We ran DFT-HSE06 on Mg2CdSeTe2 (space group I-4m2) and found that its calculated Eg^dir is 2.311 eV and its direction-averaged hole mass mh (harmonic mean) is 0.393 m0. When lead(II) telluride (PbTe) (space group P6_3/mmc) is calculated with DD-RSH-CAM, the calculated Eg^dir is 1.570 eV. As measured, PbTe (rocksalt, Fm-3m) has a smallest direct gap of 0.32 eV (300 K). When stannite CdCu2SiTe4 (space group I-42m) (uniaxial strain ∥ [100]: -3%, transverse dimensions constant) is calculated with DFT-r2SCAN, the calculated Eg^dir is 0.812 eV. When InGeSbI6 (space group P312) is calculated with DFT-HSE06, the calculated Eg^dir is 1.593 eV. When Cd4S3Se (space group P-4m2) is calculated with DFT-HSE06, the calculated Eg^dir is 1.906 eV. When NbKS2 (space group P-6m2) is calculated with DFT (LDA), the calculated Eg^dir is 1.440 eV. We ran DFT-HSE06 on CsClF6 (space group R-3m) and found that its calculated Eg^dir is 4.741 eV. We ran CAM-B3LYP on PbYAgS2Se (space group Cmcm) (on the lattice of BaYAgS2Se) and found that its calculated Eg^dir is 4.880 eV. We ran DFT-r2SCAN on AlSc2N3 (space group Immm) (uniaxial strain ∥ [001]: -1.5%, transverse dimensions constant) and found that its calculated Eg^dir is 2.045 eV. We ran DFT-r2SCAN on GaBaH5 (space group P2_1) and found that its calculated Eg^dir is 3.936 eV. We ran HSEsol on CuGePS (space group R3m) and found that its calculated Eg^dir is 0.761 eV. When Cd3BeS4 (space group I-42m) is calculated with GW (G0W0 from HSE06), the calculated Eg^dir is 3.089 eV. We ran r²SCAN+D3(BJ)-ATM on NbSbP2O10 (space group P4mm) and found that its calculated Eg^dir is 2.366 eV. We ran DFT-HSE06 on Ta2O5 (space group Pmmn) (-3% biaxial strain in the (001) plane) and found that its calculated Eg^dir is 5.026 eV. Experimentally, unstrained Ta2O5 (Amm2) has a band gap of 4.0 eV (powder, diffuse reflectance). We ran optB86b-vdW on GaZnCuSe3 (space group Cm) (remark: doubtful: the gap is so narrow that the bands may be crossed or inverted) and found that its calculated Eg^dir is 0.045 eV. We ran DFT-HSE06 on Al2Ca2S5 (space group Ima2) and found that its calculated Eg^dir is 2.203 eV, its G_Hill is 28.68 GPa, its Hill-averaged Young's modulus is 75.34 GPa, its Hill-averaged Poisson ratio is 0.313, its longitudinal wave velocity of the polycrystalline aggregate is 6.407 km/s and its S-wave velocity of the polycrystalline material is 3.340 km/s.